Computed values

| formula | symmetry | case | method | remark | result | experiment |
|---|---|---|---|---|---|---|
| α-BaZn$_2$As$_2$ | - | based on the r2SCAN crystal structure | mBJ | - | calculated least direct gap 0.78 eV | - |
| Lu$_5$In$_3$ | P6$_3$/mcm, no. 193 | - | r2SCAN | - | lattice constant a 8.807 Å; lattice constant c 6.359 Å | - |
| rock-salt MnO | Fm$\bar{3}$m, no. 225 | - | r2SCAN | - | formation energy -1.9 eV per atom | formation enthalpy = -385.1 kJ/mol (cubic, 298 K) |
| La$_2$O$_2$(SO$_4$) | C2/c, no. 15 | - | HSE06 | - | calculated least direct gap 7.01 eV | band gap = 5.3 eV (monoclinic) |
| half-Heusler HfPdSn | - | - | r²SCAN+D3 | - | volume 21 Å³ per atom | volume = 20.83 Å³/atom (diffraction) |
| CaZn$_2$N$_2$ | P$\bar{3}$m1, no. 164 | - | PBE | - | volume 13 Å³ per atom | - |
| PbFCl-type BiOBr | - | geometry optimized at the r²SCAN+rVV10 level | PBE0 | - | calculated least direct gap 3.98 eV | smallest direct gap = 3.0 eV (293 K, optical absorption) |
| wolframite-type FeWO$_4$ | - | - | PBE0 | - | volume 11 Å³ per atom | volume = 11.26 Å³/atom (diffraction) |
| C15 LaIr$_2$ | - | - | r²SCAN+D3 | - | formation energy -0.8 eV per atom | - |
| delafossite CuInO$_2$ | - | - | HSE06+D3 | - | calculated least direct gap 2.77 eV | - |
| rock-salt EuSe | - | - | PBE | - | formation energy -2.0 eV per atom | formation enthalpy = -392.4 kJ/mol (rock-salt, 298 K) |
| Ru | - | - | HSE06+D3 | - | Debye temperature 623 K | Debye temperature = 555 K (compiled low-temperature limit) |
| Pd | - | - | LDA | - | isotropic shear modulus 56.1 GPa; isotropic Young's modulus 156 GPa; isotropic Poisson's ratio 0.386; elastic constant C11 274 GPa; elastic constant C12 205 GPa; elastic constant C13 205 GPa | shear modulus = 43.44 GPa (fcc (A1)), Young's modulus = 121 GPa (isotropic mean value), Poisson's ratio = 0.375, C11 = 227.1 GPa (single crystal, 300 K), C12 = 176 GPa (cubic, single crystal, 298 K, adiabatic) |
| LiClO$_4$ | Pnma, no. 62 | - | HSEsol | - | volume 12 Å³ per atom | volume = 12.05 Å³/atom (diffraction) |
| delafossite CuFeO$_2$ | R$\bar{3}$m, no. 166 | - | r²SCAN+U | the highest polar mode's | TO phonon at Γ 624 cm⁻¹ | - |
| pyrochlore Yb$_2$Ti$_2$O$_7$ | - | - | r²SCAN+D4 | - | calculated band gap 0.7 eV | - |
| TaMn$_2$ Laves phase | - | - | revTPSS | - | spin moment of Ta 0.03 μB; spin moment of Mn 1.08 μB | - |
| rock-salt KCl | Fm-3m | on the r2SCAN+rVV10 structure | RPA | - | bulk modulus 21 GPa | bulk modulus = 17.4 GPa (ultrasonic) |
| tetragonal spinel Mn$_3$O$_4$ | - | - | r²SCAN0 | - | calculated least direct gap 3.98 eV | - |
| hcp Sc | P6$_3$/mmc, no. 194 | - | revPBE | - | isotropic shear modulus 29.1 GPa; isotropic Young's modulus 73.5 GPa; isotropic Poisson's ratio 0.264; elastic constant C11 89.5 GPa; elastic constant C12 31.7 GPa; elastic constant C13 36.5 GPa | shear modulus = 29.1 GPa (CRC handbook value), Young's modulus = 74.4 GPa (hexagonal), Poisson's ratio = 0.279 (hcp, α, 298 K), C11 = 99.3 GPa (hcp, single crystal, 298 K), C12 = 45.7 GPa (hcp, single crystal, 298 K), C13 = 29.4 GPa (295 K, measured values compiled by Hearmon) |
| CeTe$_3$ | Cmcm, no. 63 | - | optB88-vdW | in its own antiferromagnetic order | magnetic moment 0.0 μB per atom | - |
| CoCO3 | R-3c | - | vdW-DF3-opt2 | - | formation energy -1.2 eV per atom | formation enthalpy = -713 kJ/mol (298 K) |
| C15 HoIr$_2$ | - | - | r²SCAN+D3 | - | lattice constant a 7.477 Å | a = 7.503 Å (diffraction) |
| Bi3(TeO6)(BO3) | P63 | - | PBE0 | - | formation energy -1.4 eV per atom | - |